Calculated properties

NbSmNaKO5(001) (P4/nmm, No. 129) by r²SCAN (remark: 4f levels left out) => ionization potential 4.19 eV
ScLiSeS (P3m1, No. 156) by r2SCAN+rVV10 => shear modulus 16 GPa, Young's modulus 44 GPa
AlY2H2 (I4/mmm, No. 139) by r²SCAN => bulk modulus 74 GPa
CdSr4Ba11O16 (I4/mmm, No. 139) by r2SCAN0 => formation energy -2.65 eV per atom
SnAg2Te2Se(100) (Cmc21, No. 36) by r2SCAN+rVV10 => ionization potential 5.06 eV
wurtzite MgTe (P63mc, No. 186) by r²SCAN => density 3.73 g/cm³, energy above competing phases -526 meV/atom, cohesive energy 3.05 eV/atom [measured: density 3.86 g/cm³ (wurtzite, calculated (X-ray) density); MgTe (phase not stated): cohesive energy 571 kJ/mol (heats of formation)]
Ag4TeS5 (I4/m) by r2SCANh => volume 19.4 Å³ per atom
LaCO (C2/m) by r2SCAN+rVV10 => density 5.41 g/cm³, energy above competing phases 49 meV/atom, cohesive energy 7.08 eV/atom
magnesite (MgCO3) (R-3c) by HSE06 => computed least direct gap 7.69 eV
CaTeO3 (P21) by HSE06 => volume 17.7 Å³ per atom [measured: volume 17.48 Å³/atom (diffraction)]
HgCN2 (P21/c, No. 14) by HSE06 => computed band gap 3.22 eV
V4Mo3Al (Im-3m) by r²SCAN => spin polarisation of the current, negative for the minority spin 0.00 %, lowest plasma frequency of any direction 4.51 eV, highest plasma frequency of any direction 4.51 eV, resistivity times mean free path 15.2 10⁻¹⁶ Ω m², resistivity times mean free path, along the best axis 15.2 10⁻¹⁶ Ω m², resistivity times mean free path, along the worst axis 15.2 10⁻¹⁶ Ω m²
CrTm3O6 (R-3, No. 148), neutral v_O by r2SCAN+U (remark: 4f moments left out) => change of the net moment by a vacancy 0.00 μB
Mo2ThGe2C (P4/mmm, No. 123) by r2SCAN+rVV10 => bulk modulus 193 GPa
Re3Fe2Si3 (P63/mcm), (10-10) surface by r²SCAN => work function 4.80 eV
Bi2NiMnO6 (C2/c) by r2SCAN+U+rVV10 => net magnetic moment 0.50 μB per atom [measured: Bi2NiMnO6 (monoclinic rock-salt ordered double perovskite, C2): saturation moment per atom 0.41 μB (ceramic, 5 K, SQUID magnetometry)]
AlCa3N3(100) (P21/c, No. 14) by r2SCAN+rVV10 => ionization potential 2.33 eV
IrYO5 (C2/c, No. 15) by r²SCAN => density 6.18 g/cm³, energy above competing phases 135 meV/atom, cohesive energy 5.32 eV/atom, states at Fermi level 0.43 per eV per atom
chalcopyrite In0.5Ga0.5P by r²SCAN => density 4.48 g/cm³, energy above competing phases 12 meV/atom, cohesive energy 3.44 eV/atom
Ra2Sb2O7 (P-1, No. 2) by HSE06 => computed band gap 3.92 eV
Rh2Ge (Pnma, No. 62), temperature: 300 by Boltzmann equation in r2SCAN (remark: without scattering by electrons; metallic, and in good metals electrons carry most of the heat; the lattice part leaves out scattering by electrons, so may be too high) => mean lattice thermal conductivity at 300 K by the Boltzmann equation in r2SCAN 3.85 W/(m K), lattice thermal conductivity in its worst direction at 300 K by the Boltzmann equation in r2SCAN 3.59 W/(m K), ratio of the best direction's lattice thermal conductivity to the worst's at 300 K by the Boltzmann equation in r2SCAN 1.21
D88 Zr5Si3(0001) by r²SCAN => surface energy 1.88 J/m²
In2C3N6 (R-3c, No. 167) by r²SCAN => bulk modulus 82 GPa
BaAl(BO3)F2 (P63/m) by HSE06 => computed band gap 8.30 eV [measured: BaAl(BO3)F2 (P-62c): optical gap 7.52 eV (UV absorption edge)]
LiAsO3 (R3c, No. 161) by HSE06 => volume 8.4 Å³ per atom [measured: LiAsO3 (R-3): volume 9.48 Å³/atom (diffraction)]
ordered Cd0.25Zn0.75Te (I-42m, No. 121) by DD-r2SCANH with spin-orbit coupling => computed band gap 2.05 eV
Ba3Te2O9 (P63/mmc, No. 194) by r²SCAN => density 6.28 g/cm³, energy above competing phases -13 meV/atom, cohesive energy 4.74 eV/atom
GaLa3Se6(221) (Cmc21, No. 36) by r²SCAN => surface energy 0.48 J/m²
IrSc3O (Cmcm, No. 63) by r2SCAN+rVV10 => formation energy -1.79 eV per atom
Cr3C2 (Cmcm, No. 63) by PBEsol => net magnetic moment 0.00 μB per atom
Nb5Te4 (I4/m, No. 87) by r2SCAN+rVV10 => computed band gap 0.00 eV
Ir2Mn(201) (Cm, No. 8) by r²SCAN => surface energy 2.46 J/m²